Calculated properties

compound, space group, case, theory, remark, result, experiment
InAlN2, P3m1, -1% uniaxial strain along [0001], SevenNet-l3i5 (machine-learned potential), -, energy difference ΔE with respect to the unstrained lattice 1.018 meV per atom; uniaxial stress (tension positive) -2.441 GPa, -
alpha-quartz SiO2, P3121, -, GGA-PBEsol, doubtful: it includes the strain energy of another functional's geometry, formation energy -2.86 eV per atom, "formation enthalpy -910.94 kJ/mol (alpha, 298 K)"
ordered Sn0.5Ge0.25Si0.25O2, Pm, -, SevenNet-l3i5 (machine-learned potential), -, volume per atom 10.7 Å^3/atom, -
tetragonal PbTiO3, P4mm, +1.6% biaxial strain in the (001) plane, revTPSS, -, energy difference ΔE with respect to the unstrained lattice 5.174 meV per atom; mean in-plane stress (negative in compression) 4.667 GPa, -
ordered Zn0.5Cd0.5B2H8, Cmm2, -, PET-OMat-S (machine-learned potential), -, formation energy -0.03 eV per atom, -
C3Ge, Imm2, -, vdW-DF, -, volume per atom 9.2 Å^3/atom, -
ordered Cd0.5Zn0.5S, P3m1, -0.5% biaxial strain in the (0001) plane, mBJ, -, harmonic average of the effective mass of holes over crystal directions 0.745 m₀, -
GeO7Sc2Si, Cm, -0.8% biaxial strain in the (001) plane, r2SCAN+rVV10, -, energy difference ΔE with respect to the unstrained lattice 0.945 meV per atom; mean in-plane stress (negative in compression) -1.591 GPa, -
ordered PtNi3Ge0.5Si3.5, Pm, at 10 GPa, GGA-PBE, -, cell length a 5.233 Å; unit cell dimension b 3.378 Å; c-axis lattice parameter 11.34 Å; theoretical density 8.379 g/cm3; mean nearest-neighbour distance 2.294 Å; minimum first-shell distance around Ni 2.209 Å, -
GaO3Sc, P3m1, -, GGA-PBE, doubtful: it includes the strain energy of another functional's geometry, formation energy -2.48 eV per atom, -
NbS7SeW3, P3m1, -, GFN1-xTB (tight binding), -, elastic constant C33 87.10 GPa; elastic constant C44 6.27 GPa; Poisson's ratio (Hill) 0.298, -
AuInO, P4/mmm, -, GGA-PBEsol, -, "theoretical density 10.61 g/cm3; mean nearest-neighbour distance 2.324 Å; cell length a 3.335 Å; c-axis lattice parameter 4.613 Å; ⟨d_NN⟩ (Au site, 4-fold coordination) 2.358 Å", -
YTaO4 (yttrium tantalate), I-4m2, -, r²SCAN, -, volume per atom 14.7 Å^3/atom, YTaO4 (P2/c): volume 12.22 Å³/atom (diffraction)
Ag2AuNbO4, P-6m2, -, GGA-PBE, -, volume per atom 15.1 Å^3/atom, -
VNiAu, Imm2, -, GGA-PBEsol, -, formation energy -0.12 eV per atom, -
FeMnPd, P3m1, -, GGA-PBEsol, not the ground state, Fermi velocity averaged over the Fermi surface 3.141 10⁵ m/s; max. atomic spin moment m_s 3.248 Bohr magnetons, -